First-principles data

* Sn2NCl (P-4m2): PET-OMat-S (machine-learned potential) (remark: without LO-TO splitting) highest optical phonon frequency at Γ 401 cm⁻¹
* AlGa₃N₄ (P3m1, no. 156), uniaxial [112̄0] strain of -2.25%, laterally clamped: r2SCAN (remark: without LO-TO splitting) highest optical phonon frequency at Γ 796 cm⁻¹
* Sn₂STe (P4/mmm, no. 123): r2SCAN (remark: without LO-TO splitting) highest optical phonon frequency at Γ 98 cm⁻¹
* RuSi₂ (Fm3̄m, no. 225), using the CoSi₂ cell parameters: PBE (remark: without LO-TO splitting) highest optical phonon frequency at Γ 384 cm⁻¹
* ScLuO₃ (P3m1, no. 156): PBE (remark: without LO-TO splitting) highest optical phonon frequency at Γ 536 cm⁻¹
* AlBiO₃ (R3̄, no. 148), -1.2% biaxial strain parallel to (0001): PBE+D3(BJ) (remark: without LO-TO splitting) highest optical phonon frequency at Γ 719 cm⁻¹
* InGa₃TeSe₃ (P3m1, no. 156), applied [11̄00]–[112̄0] shear of +1.2%: MACE-MPA-0+D3(BJ) (machine-learned potential) (remark: without LO-TO splitting) highest optical phonon frequency at Γ 271 cm⁻¹
* ZrN (P63/mmc), +1% uniaxial strain along [0001]: LDA (remark: without LO-TO splitting) highest optical phonon frequency at Γ 460 cm⁻¹
* TaW₂MoSe₈ (Pmm2, no. 25): GFN1-xTB (tight binding) (remark: without LO-TO splitting) highest optical phonon frequency at Γ 300 cm⁻¹
* Hg₄SeTe₃ (P4̄m2, no. 115): PBE (remark: without LO-TO splitting) highest optical phonon frequency at Γ 139 cm⁻¹
* rhombohedral potassium niobate: PBE (remark: without LO-TO splitting) highest optical phonon frequency at Γ 586 cm⁻¹; vs measured: highest zone-centre phonon 600 cm⁻¹ (A1(TO) frequency)
* MgCdS₂ (R3m, no. 160), +1.5% biaxial strain parallel to (101̄0): PBEsol (remark: without LO-TO splitting) highest optical phonon frequency at Γ 325 cm⁻¹